Task: estimate the DFT-PBEsol result for ordered Sn0.5Si0.5O2 (No. 109).
Answer: hole effective mass (harmonic mean over directions) 1.369 m0, Hill shear modulus 94.95 GPa, polycrystalline Young's modulus (Hill) 248.4 GPa, highest Γ-point phonon frequency of the simulation cell 854.9 cm-1, Poisson's ratio (Voigt–Reuss–Hill average) 0.308 and longitudinal acoustic velocity (polycrystalline average) 7.677 km s⁻¹

In experiments on BP (F-43m), the volume is 11.77 Å³/atom (diffraction).
Q: What does DFT-PBEsol give for zinc-blende BP (F-43m)?
A: The V/N is 11.5 Å³ per atom.

Q: What does DFT-PBE give for B1 scandium nitride?
A: The density of states within about 0.2 eV of the Fermi energy is 0.020 states/eV per atom, the Hill shear modulus is 158.8 GPa, the polycrystalline Young's modulus (Hill) is 377.4 GPa, the C11 is 396.4 GPa, the C12 is 104.6 GPa and the C44 is 168.0 GPa.

Q: What does DFT-PBEsol give for ordered Mg0.25Zn0.75Se (No. 215)?
A: The birefringence (n_e − n_o) is 0.000.

Task: estimate the r2SCAN+rVV10 result for ordered In0.5Ga0.25Al0.25As (No. 111).
Answer: V/N 25.3 Å³ per atom

Q: What does DFT-PBE give for HfVGe2 (P4/mmm) (remark: not the ground state)?
A: The V/N is 18.4 Å³ per atom.

Task: estimate the PBE0@PBE result for ClHPb (No. 129).
Answer: calculated E_g 3.01 eV

Measurements on TiC (Fm-3m) at ambient pressure find a longitudinal speed of sound of 10.12 km/s (ceramic, ultrasonic pulse-echo), a transverse speed of sound of 6.1 km/s (ceramic, 96% dense, pulse-echo ultrasonic) and a Debye temperature of 929 K (300 K). Measurements on TiC (rock salt, Fm-3m) at ambient pressure find a Poisson's ratio of 0.182.
Task: estimate the DFT-PBEsol result for rock-salt titanium carbide (No. 225) (at 3 GPa).
Answer: Poisson's ratio (Voigt–Reuss–Hill average) 0.219, longitudinal acoustic velocity (polycrystalline average) 10.30 km s⁻¹, transverse elastic wave velocity in the polycrystal 6.181 km s⁻¹ and Θ_D (elastic) 951.9 K

In experiments on KI (Fm-3m), the bulk modulus is 12.15 GPa (295 K, adiabatic).
Task: estimate the PET-OMAD-S (machine-learned potential) result for potassium iodide (No. 225).
Answer: bulk elastic modulus 12 GPa

Experimentally, Li (Fm-3m) has a volume of 21.35 Å³/atom (diffraction).
Q: What does DFT-r2SCAN give for Li (Fm-3m)?
A: The V/N is 21.1 Å³ per atom.

Task: estimate the PET-OMAD-S (machine-learned potential) result for RbW (Pm-3m).
Answer: V/N 24.9 Å³ per atom

Task: estimate the DFT-PBEsol result for lithium arsenide (No. 194) (+1% uniaxial strain along [0001]).
Answer: calculated E_g 0.56 eV

When La2O3 (C-form, Ia-3) is measured, the optical gap is 5.6 eV (film, onset of strong absorption, UV absorption edge).
Task: estimate the SCAN result for A-lanthanum oxide (+1% uniaxial strain along [11-20], other dimensions held).
Answer: calculated direct band gap 4.354 eV

Experiment gives C (diamond, Fd-3m) at ambient pressure a smallest direct gap of 7.4 eV (298 K).
Q: What does GLLB-SC give for carbon (No. 227) (at 4 GPa)?
A: The calculated direct band gap is 7.069 eV.

In experiments on ScS (Fm-3m), the volume is 17.23 Å³/atom (diffraction).
Q: What does PET-OMAD-S (machine-learned potential) give for rock-salt scandium monosulfide?
A: The V/N is 17.0 Å³ per atom.

Task: estimate the DFT-PBEsol result for CrB-type calcium monosilicide (-0.8% biaxial strain in the (001) plane).
Answer: distance from calcium to the furthest atom in its first coordination sphere 3.879 angstrom and perpendicular strain ε_⊥ along the (001) normal 0.398 %